When Sn8S2Se3Te3 (Pmm2) (-1% biaxial strain in the (010) plane) is calculated with DFT (PBE), the mean atomic volume is 29 Å3/atom. We ran DFT (PBEsol) on monoclinic SnGeSiN4 (No. 6) (+0.5% uniaxial strain along [100]) and found that its strain energy is 0.109 meV/atom and its uniaxial stress (+ tensile, − compressive) is 0.697 GPa. When NbWMo2Ge8 (Pmmm) is calculated with MACE-MPA-0 (machine-learned potential), the wavenumber of the lowest-lying optical phonon at the Brillouin zone centre (negative if imaginary) is 86.47 cm^-1. We ran HSE06 hybrid DFT on Janus PtSSe and found that its computed band gap is 0.0 eV. We ran PBE+D2 on ScIn3N4 (Pm-3m) (-4.5% biaxial strain in the (001) plane) and found that its computed band gap is 0.3 eV. We ran PET-OMAD-S (machine-learned potential) on cubic Ca3Pb (No. 221) (-1.6% uniaxial strain along [001]) and found that its strain energy is 1.143 meV/atom and its uniaxial stress (+ tensile, − compressive) is -0.730 GPa. We ran PET-OMAD-S (machine-learned potential) on trigonal PtCuAl3 (No. 156) (+2% biaxial strain in the (0001) plane, other dimensions held) and found that its strain energy is 10.14 meV/atom and its average in-plane stress (tensile positive) is 5.142 GPa. We ran DFT (PBEsol) on cubic La3YAl4O12 (No. 229) and found that its wavenumber of the lowest-lying optical phonon at the Brillouin zone centre (negative if imaginary) is -143.6 cm^-1. When trigonal ordered TlAlS0.5Se1.5 (No. 156) (-2.4% uniaxial strain along [1-100]) is calculated with PBEsol+D3 (remark: doubtful), the conduction-band effective mass is 0.09 m₀. When rhombohedral Cd3Pr (No. 166) (+2% biaxial strain in the (0001) plane, other dimensions held) is calculated with DFT (PBE) (remark: doubtful), the near-Fermi-level density of states (DOS, window half-width ≈ 0.4 eV) is 1.377 states/eV per atom. When double perovskite Ba2MnMoO6 (No. 225) is calculated with PBE+U, the maximum atom-resolved spin moment is 4.580 μ_B. When it is measured, the ordered moment is 3.87 μB (for Mn, 1.5 K, neutron powder diffraction). When cubic CsPbBr3 (Pm-3m) is calculated with MS2, the computed band gap is 1.6 eV. We ran PBE+U on SrNiBO4 (Ccc2) and found that its E_form is -2.3 eV/atom. When ZrMo2IrSi4 (Pm) is calculated with PET-OMat-S (machine-learned potential) (remark: without LO-TO splitting), the highest Γ-point phonon frequency is 449 cm^-1. When Na2CoHfO4 (C2/m) is calculated with PET-OMat-S (machine-learned potential), the wavenumber of the lowest-lying optical phonon at the Brillouin zone centre (negative if imaginary) is 114.7 cm^-1. When Pb2SbVO6 (Pmm2) is calculated with LAK, the near-Fermi-level density of states (DOS, window half-width ≈ 0.2 eV) is 0.153 states/eV per atom, the spin polarization near the Fermi level is 46.34 % and the maximum atom-resolved spin moment is 0.975 μ_B. We ran HSE03 on CuAu-ordered CuInS2 (No. 115) and found that its computed min. direct gap is 0.934 eV. Experiment gives CuInS2 (chalcopyrite, I-42d) a band gap of 1.5 eV. We ran rev-vdW-DF2 on monoclinic MoSn2S6 (No. 12) (-1% uniaxial strain along [100]) and found that its mean atomic volume is 21 Å3/atom. When rhombohedral TaNbCN (No. 160) is calculated with DFT (PBE), the mean atomic volume is 11 Å3/atom. We ran DFT (PBE) on GeSi3O8 (P-4m2) (at 9 GPa) and found that its conduction-band effective mass is 0.60 m₀. We ran HSE06 hybrid DFT on a two-dimensional structure of WO2 and found that its EA is 4.8 eV. When tetragonal InBi (No. 129) (+1.2% uniaxial strain along [001]) is calculated with DFT (PBE), the wavenumber of the lowest-lying optical phonon at the Brillouin zone centre (negative if imaginary) is 41.60 cm^-1. We ran DFT (PBE) on CuPt-ordered In0.5Ga0.5Sb (No. 160) and found that its E_form is -0.1 eV/atom. We ran DFT (PBEsol) on Li3OCl (Pm-3m) (+1.5% biaxial strain in the (111) plane) and found that its strain energy is 1.651 meV/atom and its average in-plane stress (tensile positive) is 1.896 GPa. When rhombohedral Ti4FeIr2Cu (No. 166) is calculated with DFT (PBEsol), the magnetization M is 0.1 Bohr magnetons per atom. We ran MACE-MPA-0 (machine-learned potential) on La2RuAlO6 (I4/m) (+1.5% biaxial strain in the (001) plane) and found that its strain energy is 4.241 meV/atom and its average in-plane stress (tensile positive) is 3.696 GPa. When tetragonal ordered BaZr0.5Ti0.5O3 (No. 123) (+2% uniaxial strain along [001], other dimensions held) is calculated with r2SCAN meta-GGA (remark: doubtful), the harmonic average of the effective mass of holes over crystal directions is 1.338 m₀. When rhombohedral ordered In0.5Al0.5Sb (No. 160) (-3% uniaxial strain along [0001]) is calculated with DFT (PBE), the computed band gap is 0.4 eV. We ran PBE+D3(BJ) on monoclinic ordered HfS1.75Se0.25 (No. 6) and found that its average nearest-neighbor distance at the 6-coordinate Hf site is 2.553 Å. We ran PW91 on orthorhombic TaW2O8 (No. 65) and found that its computed band gap is 0.0 eV. When orthorhombic Nb3WO8 (No. 65) (at 6 GPa) is calculated with DFT-LDA, the near-Fermi-level density of states (DOS, window half-width ≈ 0.4 eV) is 0.455 states/eV per atom. We ran PET-OMat-S (machine-learned potential) on orthorhombic Cr2MnPt3Ni2 (No. 65) (remark: not the ground state) and found that its E_form is -0.2 eV/atom.